First-principles data

compound, symmetry, system, method, remark, volume [Å³ per atom], experimental value
CoCu11, C2/m, (010)-plane biaxial strain: +4.5%, DFT (PBEsol), -, 11.9, -
TiPtSn, P63/mmc, -, DFT (LDA), -, 16.9, TiPtSn (F-43m): volume 19.48 Å³/atom (diffraction)
CaMgCu2Sb2, P-3m1, -, DFT (PBEsol), -, 20.5, -
Ge5Si4C, Imm2, -, DFT (r2SCAN), -, 19.2, -
C2H8N4O3, P21/c, -, r2SCAN+D4, -, 8.4, "volume 8.65 Å³/atom (293 K, diffraction)"
Pt9LiAg2, P-3m1, (0001)-plane biaxial strain: +1.6%, DFT (PBEsol), -, 15.1, -
Mn4RhPt, F-43m, -, DFT (r2SCAN), not the ground state, 12.3, -
TaSe5, Cmcm, (100)-plane biaxial strain: -1%, HSE06+D3(BJ), -, 22.6, -
MoPt3, Pm-3m, -, DFT (r2SCAN), -, 15.5, -
NbV5C3, P31m, -, DFT (r2SCAN), -, 11.4, -
Cu3Au-type TiPt3, -, +0.5% uniaxial deformation along [001], DFT (PBEsol), -, 14.8, unstrained TiPt3 (Pm-3m): volume 14.80 Å³/atom (diffraction)
Co2NiIr2Al5, P-1, -, MACE-MPA-0 (machine-learned potential), -, 12.7, -
BaGa2HfO6, R-3, -, rSCAN, -, 15.0, -
In4AlN4Sb, R3m, (0001)-plane biaxial strain: -1%, DFT (PBEsol), -, 16.8, -
BeZnO2, I-42d, -, BEEF-vdW, -, 9.4, -
CsGdO2, P63/mmc, (0001)-plane biaxial strain: +4.5%, MACE-MPA-0+D3(BJ) (machine-learned potential), -, 20.1, -
ZrTaSTe3, P3m1, (0001)-plane biaxial strain: +3%, SCAN+rVV10, -, 27.5, -
zinc-blende MgTe, -, P = 1.5 GPa, BLYP, -, 34.3, MgTe (P63mc) at ambient pressure: volume 33.00 Å³/atom (diffraction)
In3PAs2, Immm, -, rVV10, -, 23.7, -
ordered Rb0.5K0.5HSO3, P1, +1.5% uniaxial deformation along [001], DFT (r2SCAN), -, 14.3, -
Au6Zn, R-3, P = 5 GPa, PET-MAD-S 1.6 (machine-learned potential), -, 16.6, -
Ti3NiS6, R-3, (0001)-plane biaxial strain: +0.8%, DFT (PBEsol), -, 16.2, unstrained Ti3NiS6 (R-3): volume 16.95 Å³/atom (diffraction)
HfV3O6, R-3, -, DFT (PBEsol), -, 11.7, -
BaSbTe2F, C2/m, -, r2SCAN+D3(BJ), -, 31.1, -